First-principles data

WC gives ordered Ca<sub>0.5</sub>Sr<sub>1.5</sub>Zn in #99 a calculated band gap of 0.0 eV. rMS-RPBEl predicts that N<sub>2</sub>OZr<sub>6</sub> in #162 has a calculated band gap of 0.0 eV. PBEsol gives CdN<sub>2</sub>Si in #122 a calculated band gap of 1.8 eV. GFN1-xTB (tight binding) gives GeC in P42/mnm a calculated band gap of 2.8 eV. PBEsol predicts that Ga4SbAsBi2 in I-4 has a calculated band gap of 0.0 eV. HISS predicts that CoFe<sub>2</sub>Ga<sub>2</sub>Rh<sub>3</sub> in #69 has a calculated band gap of 0.0 eV. Experiment gives O4TaY (P2/c) an optical gap of 5.1 eV (at an unstated temperature, from absorption and luminescence, on a powder). HSE06 gives M'-O<sub>4</sub>TaY in #13 (+2% biaxial strain in the (100) plane) a calculated band gap of 5.7 eV. In the lab, unstrained NiS2 (vaesite, Pa-3) shows a band gap of 0.27 eV (300 K, approximate value). r2SCAN predicts that NiS<sub>2</sub> in #205 (on the lattice of AgS2) (remark: doubtful: the gap is so narrow that the bands may be crossed or inverted) has a calculated band gap of 0.1 eV. Experimentally, NbO4Sc (P2/c) has an optical gap of 4.8 eV (from a fit with excitons, not a Tauc plot, at room temperature, by diffuse reflectance, on a powder). HSE06 predicts that monoclinic wolframite NbO<sub>4</sub>Sc (-1% uniaxial strain along [001]) has a calculated band gap of 5.2 eV. HSE06 predicts that Ga<sub>3</sub>InP<sub>3</sub>Sb in #160 (-0.5% biaxial strain in the (0001) plane) has a calculated band gap of 0.4 eV. PBEsol+D3 predicts that Cd<sub>3</sub>Hg<sub>2</sub>MgS<sub>6</sub> in #156 (+1.6% uniaxial strain along [11-20]) has a calculated band gap of 0.3 eV. PBEsol gives SbTe<sub>2</sub> in #12 (on the lattice of AsTe2) a calculated band gap of 0.0 eV. mBEEF gives CCdZr<sub>2</sub> in #194 a calculated band gap of 0.0 eV. HSE06 predicts that KLi<sub>2</sub>RbSe<sub>2</sub> in #99 (+3% biaxial strain in the (110) plane, other dimensions held) has a calculated band gap of 3.1 eV. HSE06 predicts that Ba<sub>2</sub>CaNbO<sub>9</sub>SrTa in #156 has a calculated band gap of 4.7 eV. mTASK predicts that GaAl2P2As in I-4m2 (+4.5% uniaxial strain along [110], other dimensions held) has a calculated band gap of 2.6 eV.